Calculated properties

With MACE-MPA-0+D3(BJ) (machine-learned potential), we obtain for LuZn2SbSO5 (No. 1) a volume of 13 Å3/atom. As measured, BaFeO3 (R3m) at ambient pressure has a volume of 13.08 Å³/atom (293 K, diffraction). Calculations on cubic BaFeO3 (No. 221) (3 GPa) with WC yield a volume of 12 Å3/atom. With PBEsol, we obtain for NiAgCu3 (No. 160) a heat of formation of 0.1 eV/atom. Calculations on MgZn6Se7 (R3m) with r2SCAN yield a lowest zone-center optical phonon frequency (negative if imaginary) of 26.83 1/cm, a κl,avg (300 K) of 13.30 W m⁻¹ K⁻¹, an in-plane (⊥ c) lattice thermal conductivity at 300 K of 14.11 W m⁻¹ K⁻¹ and an isotopically pure lattice thermal conductivity κ_pure at 300 K, averaged over x, y and z of 14.02 W m⁻¹ K⁻¹. Calculations on Ca4SiGe (No. 166) with LDA yield a volume of 29 Å3/atom. Calculations on YZnSn2 (P4/nmm) (+0.5% biaxial strain in the (001) plane) with MACE-MPA-0 (machine-learned potential) yield an E_strained − E_unstrained of 0.415 meV/atom and an average of the two in-plane principal stresses (tension taken as positive) of 0.561 GPa. Calculations on Al5N4As (No. 119) with PBEsol yield a lowest zone-center optical phonon frequency (negative if imaginary) of 96.21 1/cm. With PBEsol, we obtain for CuZr2As3 (No. 115) a lowest zone-center optical phonon frequency (negative if imaginary) of 69.11 1/cm. With PBEsol, we obtain for CsH2I (No. 59) (remark: doubtful) an orientationally averaged effective hole mass (harmonic average) of 1.512 m_e. With PBEsol, we obtain for Pt2AgB (No. 164) a heat of formation of -0.1 eV/atom. With LDA (VWN), we obtain for RbAgSe (No. 129) (remark: doubtful: the gap is so narrow that the bands may be inverted) a me* of 0.08 m_e. With PBEsol, we obtain for BeTe (No. 136) (+2% strain along the [110] axis, no transverse cell relaxation) an E_strained − E_unstrained of 2.308 meV/atom and a σ_uniaxial (tensile > 0) of 1.595 GPa.